Compound	Symmetry	System	Functional	Remark	top zone-centre optical mode [cm-1]	measured
sodium ytterbium sulfide (NaYbS2)	R-3m	-	PBEsol	without LO-TO splitting	283	-
In1 S1 Sc1 Te2	-	2D slab	PBEsol	without LO-TO splitting	278	-
ZrGa2-type TiAl2	-	+0.75% uniaxial strain along [001]	PBE	without LO-TO splitting	345	-
lead mercury zinc selenide (Pb3Hg3Zn2Se8)	Cmm2	-	PET-OMat-S (machine-learned potential)	without LO-TO splitting	177	-
ZrPtS2Se2	-	sheet, +1.5% biaxial strain in its plane	PBEsol	without LO-TO splitting	371	-
intermetallic MgLi2	Fd-3m	-	PBE	without LO-TO splitting	488	-
CdZnS2	R3m	-	Stillinger-Weber (force field)	without LO-TO splitting	449	-
gallium aluminum oxide (GaAlO3)	R3c	-	PBE	without LO-TO splitting	684	-
niobium cadmium antimonide (Nb2Cd3Sb4)	P-43m	-	MACE-MPA-0 (machine-learned potential)	without LO-TO splitting	159	-
As1 In2 P1	P-4m2	+0.8% biaxial strain in the (110) plane	LDA	without LO-TO splitting	304	-
CuAu-ordered GaAlAs2	-	+2% uniaxial strain along [001], other dimensions held	LDA	without LO-TO splitting	367	-
FeSi	Pm-3m	-	PBEsol	without LO-TO splitting	328	FeSi (cubic B20, P213): highest zone-centre phonon 454 cm⁻¹ (single crystal, 4 K, far-infrared reflectivity)
alpha-Ga2O3	R-3c	+1.2% biaxial strain in the (0001) plane	PBEsol	without LO-TO splitting	655	Ga2O3 (corundum, R-3c): highest zone-centre phonon 686.7 cm⁻¹ (film, Raman scattering)
Ge2 Si2 W1 Zr1	C2	-	PET-OMat-S (machine-learned potential)	without LO-TO splitting	381	-
2H-AgGaO2	-	-	PBE	without LO-TO splitting	652	AgGaO2 (3-layer polytype, R-3m): highest zone-centre phonon 674 cm⁻¹ (powder, Raman)
Ge2 S1 Se1	P4/mmm	-	r2SCAN	without LO-TO splitting	132	-
Ga-I	-	-3.6% biaxial strain in the (001) plane	PBEsol	without LO-TO splitting	252	unstrained Ga (Cmce): highest zone-centre phonon 246 cm⁻¹ (Raman scattering)
CaF2-type CoSi2	-	+1.2% biaxial strain in the (001) plane	CHGNet 0.3.0 (machine-learned potential)	without LO-TO splitting	262	-
yttrium chloride (YCl3)	-	2D slab, -1.5% biaxial strain in its plane	PET-OMAD-S (machine-learned potential)	without LO-TO splitting	305	-
Pb2HgS3	Immm	-	LDA	without LO-TO splitting	230	-
hexagonal diamond Sn	P6_3/mmc	-	r2SCAN	without LO-TO splitting	194	Sn (β-Sn, I41/amd): highest zone-centre phonon 126.6 cm⁻¹ (Γ5 mode, zero-pressure value of fit to pressure data, Raman spectroscopy)
wurtzite ZnO	P6_3mc	at 5 GPa	PBE	without LO-TO splitting	536	ZnO (P63mc): highest zone-centre phonon 552 cm⁻¹ (the silent B1 mode, at 10 K, by inelastic neutron scattering, on a single crystal)
hexagonal-diamond Ge	P6_3/mmc	+2.4% biaxial strain in the (0001) plane, other dimensions held	GFN1-xTB (tight binding)	without LO-TO splitting	215	unstrained Ge (4-layer polytype, P63/mmc): highest zone-centre phonon 299 cm⁻¹ (powder, Raman)
CdSnO2	P4mm	at 1 GPa	r2SCAN+D3(BJ)	without LO-TO splitting	503	-
1T-HfSe2	P-3m1	-1.5% biaxial strain in the (0001) plane	r2SCAN+rVV10	without LO-TO splitting	230	-
Ba1 O2 Se1 Zr1	P4/mmm	at 10 GPa	PET-MAD-S 1.6 (machine-learned potential)	without LO-TO splitting	419	-
ScTaO4	Pc	at 3 GPa	PBEsol	without LO-TO splitting	799	-
gallium aluminum phosphide (GaAlP2)	R3m	-	GFN1-xTB (tight binding)	without LO-TO splitting	370	-
CdZnSeTe	Pmm2	+1% biaxial strain in the (001) plane	Stillinger-Weber (force field)	without LO-TO splitting	297	-
intermetallic MnTa2W2Cr	C2/m	-	PBEsol	without LO-TO splitting	362	-
lead titanium manganese oxide (Pb2TiMnO6)	Fm-3m	-	SevenNet-l3i5 (machine-learned potential)	not the ground state; without LO-TO splitting	741	-
Al1 In1 P1 Sb1	P3m1	-	r2SCAN	without LO-TO splitting	334	-